First-principles data

Formula & Space group & Case & Theory & Remark & Result & measured \\
\hline
Al4AsBi3 & Pmm2 & on the lattice of Al4AsSb3 & rSCAN & - & calculated band gap 0.5 eV & - \\
PdP2O6 & Pmna & +3% uniaxial strain along [100] & HSE06 & - & lattice constant a 12.82 Å; lattice parameter b 4.616 Å; lattice constant c 4.319 Å; D_calc 3.436 g/cm^3; average nearest-neighbor distance 1.572 Å; minimum distance from O to its nearest neighbors 1.492 Å & PdP2O6 (Pmna): a = 12.472, b = 4.571, c = 4.233 Å (diffraction, on the paper's own axes) \\
Y2CuAl3 & Cm & - & PBEsol & - & average DOS within approximately ±0.2 eV of the Fermi level 0.668 states/eV per atom; polycrystalline shear modulus in the Voigt-Reuss-Hill approximation 53.59 GPa; Young's modulus (Voigt–Reuss–Hill average) 132.2 GPa; directionally averaged bare plasma frequency 3.203 eV; bulk resistivity × MFP, directional mean 17.78 10⁻¹⁶ Ω m²; Poisson's ratio from the Hill-averaged bulk and shear moduli 0.233 & - \\
B2 YIn & Pm-3m, cubic & - & r2SCAN & - & dimensionless electron–phonon coupling λel-ph 0.272; average distance an electron travels between collisions at 300 K 8.473 nm & - \\
tetragonal zirconia & P4_2/nmc, tetragonal & +4.5% [100]/[001] shear strain & PBEsol & - & softest optical mode frequency at q = 0 (negative if unstable) 121.5 cm⁻¹; average high-frequency dielectric constant 5.569; polarization-averaged long-wavelength refractive index 2.360 & ZrO2 (tetragonal, P42/nmc): refractive index 2.05 (film, visible region, approximate); unstrained ZrO2 (tetragonal, P42/nmc): electronic permittivity 4.9 (average over directions) \\
orthorhombic Ca4NPTe & Cmcm, orthorhombic & - & PBEsol & - & softest optical mode frequency at q = 0 (negative if unstable) -29.20 cm⁻¹ & - \\
Mg2Zn3SSe4 & R3m & -1.6% biaxial strain in the (10-10) plane & HSE06 & without LO-TO splitting & highest optical phonon frequency at Γ 344 cm⁻¹ & - \\
rhombohedral SnGe4 & R3m, rhombohedral & - & r2SCAN & - & lattice constant a 4.148 Å; lattice constant c 50.83 Å; D_calc 5.384 g/cm^3; average nearest-neighbor distance 2.505 Å; minimum distance from Ge to its nearest neighbors 2.454 Å; longest Ge bond length in the first coordination shell 2.654 Å & - \\
TiSeTe & P63mc & - & rVV10 & - & softest optical mode frequency at q = 0 (negative if unstable) 15.20 cm⁻¹ & - \\
cubic Be3ZnSe4 & P-43m, cubic & at a pressure of 4 GPa & HSE06 & - & calculated min. direct gap 3.491 eV & - \\
CuPt-ordered GaAlAs2 & - & - & PET-MAD-S 1.6 (machine-learned potential) & - & V/N 23 Å³/atom & - \\
Ta2Ti2GeSi & P4mm & +0.75% shear strain between [110] and [001] & PBEsol & - & average DOS within approximately ±0.2 eV of the Fermi level 0.561 states/eV per atom; strain energy 0.222 meV/atom; shear stress 0.614 GPa & - \\
V3Mo & P4/mmm & - & HISS+SOC & - & average DOS within approximately ±0.2 eV of the Fermi level 0.875 states/eV per atom; average band velocity magnitude at EF 5.709 10⁵ m/s & - \\
quaternary Heusler CrFeCoGe & F-43m, cubic & - & r2SCAN & without LO-TO splitting & highest optical phonon frequency at Γ 273 cm⁻¹ & - \\
orthorhombic NbMo4Si & Amm2, orthorhombic & +1% uniaxial strain parallel to [001] & r2SCAN & - & average DOS within approximately ±0.2 eV of the Fermi level 0.789 states/eV per atom; strain energy 1.076 meV/atom; stress along the uniaxial loading direction (positive for tension) 2.278 GPa & - \\
tetragonal TaIr5Al4 & P4/mmm, tetragonal & - & PBEsol & - & room-temperature resistivity 5 μΩ·cm & - \\
rhombohedral In5Ga2P5As2 & R3m, rhombohedral & under biaxial strain of +1.5% in the (0001) plane & r2SCAN+D3(BJ)-ATM & - & strain energy 5.002 meV/atom; ⟨σ∥⟩ (tension positive) 2.121 GPa & - \\
trigonal CaIn2Ga2 & P-3m1, trigonal & - & r2SCAN & - & D_calc 5.360 g/cm^3; average nearest-neighbor distance 2.797 Å; lattice constant a 4.617 Å; lattice constant c 6.866 Å; mean bond length between the Ga site and its 7 nearest neighbours 2.944 Å & - \\
tetragonal Sr4LaZn & P4/mmm, tetragonal & - & WC & - & average DOS within approximately ±0.4 eV of the Fermi level 1.130 states/eV per atom & - \\
rhombohedral Al4BAs5 & R3m, rhombohedral & - & PBEsol & - & me* 0.10 m₀ & - \\
rhombohedral SnGe5Pb2 & R3m, rhombohedral & - & r2SCAN & - & formation energy from the elements 0.2 eV/atom & - \\
orthorhombic InGa4As2Sb3 & Imm2, orthorhombic & - & HSE06 & - & V/N 28 Å³/atom & - \\
rhombohedral GaAlBi2 & R3m, rhombohedral & - & PBEsol & without LO-TO splitting & highest optical phonon frequency at Γ 282 cm⁻¹ & - \\
monoclinic Y4Te3S4 & C2/m, monoclinic & +3.6% [100]/[010] shear strain & HSE06 & - & calculated band gap 2.2 eV & - \\
tetragonal Mg2ZnNi & P4/mmm, tetragonal & - & PBEsol & - & B0 77 GPa & - \\
rhombohedral Rb3NbSe3Te & R3m, rhombohedral & - & PBEsol & - & formation energy from the elements -1.0 eV/atom & - \\
tetragonal Cu2ZnHfS4 & I-42m, tetragonal & +1.6% equibiaxial strain in (001), other strain components zero & r2SCAN & - & softest optical mode frequency at q = 0 (negative if unstable) 67.88 cm⁻¹; average high-frequency dielectric constant 7.339; polarization-averaged long-wavelength refractive index 2.709 & - \\
monoclinic Ca2AlGaNb2O10 & C2, monoclinic & - & r2SCAN & - & me* 1.06 m₀ & - \\
trigonal NiCu2 & P-3m1, trigonal & +2.25% uniaxial strain parallel to [11-20] & vdW-DF2 & - & softest optical mode frequency at q = 0 (negative if unstable) 78.14 cm⁻¹ & - \\
hexagonal Hf4ZnO2S & P-6m2, hexagonal & - & MACE-MPA-0 (machine-learned potential) & - & C44 61.85 GPa; Poisson's ratio from the Hill-averaged bulk and shear moduli 0.347; polycrystalline longitudinal elastic wave velocity vl 4.256 km/s; isotropic aggregate VS 2.061 km/s; θD^el 279.2 K & - \\
NiAs-type SnCu & P63/mmc & +1.5% shear strain between [0001] and [11-20] & HSE06 & - & average DOS within approximately ±0.2 eV of the Fermi level 0.266 states/eV per atom; average band velocity magnitude at EF 13.34 10⁵ m/s; strain energy 0.926 meV/atom; shear stress 0.995 GPa & - \\
monoclinic Sr4P2ClBr & P2/m, monoclinic & - & r2SCAN+D3(BJ)-ATM & doubtful & me* 0.45 m₀ & - \\